Calculated properties

Formula	Symmetry	expt.	Method	E_f [eV atom⁻¹]
tetragonal Ca2ScPt7As3	I-4m2	-	r²SCAN	-1.00
cubic Ru2VIn	Fm-3m	-	HSE06	-0.35
rhombohedral CsUBr6	R-3	-	r²SCAN+rVV10	-1.66
rhombohedral perovskite KNbO3	-	KNbO3 (orthorhombic perovskite, Amm2): formation enthalpy -1336 kJ/mol (powder, 298 K, oxide melt solution calorimetry with thermochemical cycle)	r²SCAN	-2.79
monoclinic LaAu2Al3	C2/m	-	r²SCAN	-0.72
orthorhombic InVO4	Cmcm	-	r²SCAN+U	-2.21
eulytine (Bi4Si3O12)	-	-	r²SCAN+rVV10	-2.23
monoclinic Y2Zn5Si	P2_1/m	-	r²SCAN+rVV10	-0.46
orthorhombic Nd3SbSe2	Immm	-	r²SCAN	-1.89
tetragonal Sc3Mg4Al	P4mm	-	PBEsol	-0.14
orthorhombic RuN2	Pnnm	-	r²SCAN	0.26
Ca2ZnAsN	P21/m	-	r²SCAN+rVV10	-1.07
orthorhombic Bi5Ta3O15	Pnc2	-	r²SCAN+rVV10	-2.21
BaGaN	Cmcm	-	r²SCAN	-0.64
PdIn15As16	I-42m	-	r²SCAN+rVV10	-0.30
monoclinic Cs3GeSe3	C2/m	-	r²SCAN	-1.19